Computed values

TiVCo2Si2 (space group Pmn21), biaxially strained by +0.75% in the (001) plane
functional: PET-MAD-S 1.6 (machine-learned potential)
E_strained − E_unstrained: 1.382 meV atom⁻¹
average in-plane normal stress (+ tensile, − compressive): 2.402 GPa

LuAuGe (space group P63mc), +1.5% uniaxial deformation along [11-20]
functional: GGA-PBE
mean ε_trans: -0.529 %

Hf3Zr3Si2O16 (space group C2)
functional: MACE-MPA-0+D3(BJ) (machine-learned potential)
remark: without LO-TO splitting
highest-frequency Γ mode without LO–TO splitting: 838 cm^-1

AlB3N3P (space group Cm)
functional: GFN1-xTB (tight binding)
average volume per atom: 10 Å^3/atom

HgZnSeTe (space group R3m)
functional: GGA-PBE
heat of formation: -0.4 eV per atom

SnGe3 (space group P3m1), ε = +2.4% along [0001], all other strain components zero
functional: DFT-LDA
E_strained − E_unstrained: 5.829 meV atom⁻¹
σ_uniaxial (tensile > 0): 2.984 GPa

Ba5CoCr4O14 (space group P-3m1)
functional: PBE+U
maximum site-projected spin moment: 2.850 μB

ScAl3O6 (space group Cm)
functional: GGA-PBEsol
calculated band-gap energy: 4.3 eV

barium chromate(V) (Ba3Cr2O8) (space group R-3m)
functional: DFT-LDA
remark: doubtful: it includes the strain energy of another functional's geometry
heat of formation: -2.8 eV per atom

Ga6NP5 (space group C222), biaxially strained by +1.2% in the (001) plane
functional: GGA-PBE
average volume per atom: 19 Å^3/atom

GeSi3 (space group P21/m), P = 4.5 GPa
functional: HSE03
calculated band-gap energy: 0.6 eV

Mg2NF (space group P-3m1)
functional: r²SCAN
heat of formation: -1.8 eV per atom

HgZn3S4 (space group P3m1), biaxially strained by +1.5% in the (0001) plane
functional: DFT-LDA
average electron effective mass: 0.10 m₀

WMoTe4, sheet, +4.8% biaxial strain in its plane
functional: MACE-MPA-0 (machine-learned potential)
E_strained − E_unstrained: 48.86 meV atom⁻¹
mean in-plane 2D stress (positive = tensile): 3.950 N/m

Cd2SSe (space group Cm)
functional: r²SCAN
calculated minimum vertical band gap: 1.244 eV

CsI (space group Fm-3m), -1.5% biaxial strain in the (001) plane
functional: GGA-PBEsol
wavenumber of the lowest-lying optical phonon at the Brillouin zone centre (negative if imaginary): 58.98 cm^-1

La2Pd2ZnSn (space group Pc), biaxially strained by +2.4% in the (100) plane
functional: PET-OMAD-S (machine-learned potential)
remark: doubtful: it relaxed to a cell whose proportions differ from the given one's by over 8%
average volume per atom: 23 Å^3/atom

YGaN2 (space group P4/mmm), on the lattice of YInN2
functional: GGA-PBE
remark: doubtful
near-Fermi-level density of states (DOS, window half-width ≈ 0.2 eV): 0.171 states/eV per atom

InGaP2 (space group P-4m2)
functional: HSEsol
calculated minimum vertical band gap: 1.767 eV
lab value: Ga0.5In0.5P (alloy, F-43m): band gap = 1.9 eV (298 K, direct, disordered, lattice-matched to GaAs, spectroscopic ellipsometry)

TaNbC2 (space group R-3m), in the TaMoC2 lattice
functional: WC
calculated band-gap energy: 0.0 eV

B2SbAs (space group P-4m2)
functional: PBEsol+D3(BJ)
average volume per atom: 15 Å^3/atom

CsLuC2O6 (space group C2/c), P = 10 GPa
functional: PBE+D3(BJ)
average electron effective mass: 1.45 m₀

Pb2HfTaO6 (space group P4/mmm)
functional: MACE-MPA-0 (machine-learned potential)
wavenumber of the lowest-lying optical phonon at the Brillouin zone centre (negative if imaginary): -64.30 cm^-1

In5P3As2 (space group Cm), +2.4% uniaxial strain along [010]
functional: PBE0@PBE
remark: doubtful: a single step from semilocal orbitals may not be sound here
calculated minimum vertical band gap: 0.982 eV
lab value: In5P3As2 (alloy, F-43m): band gap = 0.93 eV (film, 4 K, photoluminescence)

LiLaCdP2 (space group Pmmm)
functional: r²SCAN
compression modulus: 65 GPa

CsRbAgAsCl6 (space group F-43m)
functional: GGA-PBEsol
average volume per atom: 27 Å^3/atom

TaNbSe8 (space group P422)
functional: rSCAN
remark: doubtful: it includes the strain energy of another functional's geometry
heat of formation: -0.6 eV per atom

ZnRuP2 (space group R3m), (0001) biaxial strain, ε_∥ = +2.4%, ε_⊥ = 0
functional: AM05
calculated band-gap energy: 0.0 eV

LiZnPSe4 (space group I-4)
functional: GGA-PBEsol
density ρ: 4.107 g/cm3
average nearest-neighbour interatomic distance: 2.300 angstrom
lattice parameter a: 6.029 angstrom
cell parameter along the c axis: 9.324 angstrom
average Se-site bond length (first coordination sphere): 2.224 angstrom

Ni2PCl (space group P3m1)
functional: GGA-PBEsol
net magnetic moment μ: 0.1 μB/atom

BaSnZr2O6 (space group I-42m)
functional: MACE-MPA-0 (machine-learned potential)
wavenumber of the lowest-lying optical phonon at the Brillouin zone centre (negative if imaginary): -103.4 cm^-1

Nb2PAsS6 (space group Cm)
functional: PBE+D3(BJ)
heat of formation: -0.6 eV per atom